DFT results

SrIn2O4 in Pnma by GGA-PBEsol -> calculated band gap 1.96 eV [observed: band gap 3.6 eV (tunnel structure)]
Mo3TiSi2C6 in P3m1 by HISS+SOC -> calculated band gap 0.00 eV
ZnHgMg2Se4 in P-4m2 by DD-RSH-CAM -> calculated band gap 2.54 eV
CaCsBrCl2 in P4/mbm by evGW0@r²SCAN -> calculated band gap 8.01 eV
CdI2-type hafnium(IV) selenide, under uniaxial strain of -2% in the [0001] direction by M11-L -> calculated band gap 1.01 eV [observed: unstrained HfSe2 (1T octahedral layered, P-3m1): band gap 1.13 eV]
Cu3N (tricopper nitride) in P6322, same cell size and shape as Ni3N by HSE -> calculated band gap 0.00 eV [observed: unstrained Cu3N (anti-ReO3, Pm-3m): optical gap 1.92 eV (UV-vis absorption)]
CdMgSe2 in P4/mmm by HSE -> calculated band gap 0.38 eV
Ag2SiSn in P4/mmm, on the lattice of Ag2GaSn by SCAN+rVV10 -> calculated band gap 0.00 eV
PtCaSi2 in P63/mmc by r²SCAN+rVV10 -> calculated band gap 0.00 eV
Al2MgSe4 in I-42m, biaxial ε∥ = -1.5%, (001) plane by DD-r²SCANH -> calculated band gap 3.84 eV
Zn2PS4 in I-42m, same cell size and shape as Cu2PS4 by HSE -> calculated band gap 0.00 eV
HfSn2GeN4 in Cm by DD-RSH-CAM -> calculated band gap 1.91 eV
CrAs2 (chromium diarsenide) in C2/m, +4.5% strain along [001], no Poisson relaxation by OFR2 -> calculated band gap 0.00 eV
VSe (vanadium(II) selenide) in P-6m2 by GGA-PBEsol -> calculated band gap 0.00 eV
cubic trizirconium tetranitride, biaxial ε∥ = +1%, (001) plane by DFT-LDA -> calculated band gap 0.53 eV [observed: unstrained Zr3N4 (cubic (c-Zr3N4), I-43d): band gap 1.6 eV]
PbGaTi4 in P-6m2 by HSE -> calculated band gap 0.00 eV
Ta2ZnS6 in P42/mnm by GGA-PBEsol -> calculated band gap 0.00 eV
In3Ga3AlAs7 in R3m by HSE -> calculated band gap 0.66 eV
tetragonal PbTiO3 in P4mm, +0.75% shear strain between [001] and [100] by revTPSS -> calculated band gap 1.86 eV
HgMg3S4 in P-43m by DD-r²SCANH -> calculated band gap 3.55 eV
Zn5S4Se in I-4 by DSH -> calculated band gap 3.75 eV
In3Al2P2Bi3 in R3m, same cell size and shape as In3Al2P2Sb3 by HISS -> calculated band gap 0.00 eV
In2Ga5P3Bi4 in R3m by HISS -> calculated band gap 0.00 eV
AlSrSiP3 in P21 by TPSS -> calculated band gap 1.75 eV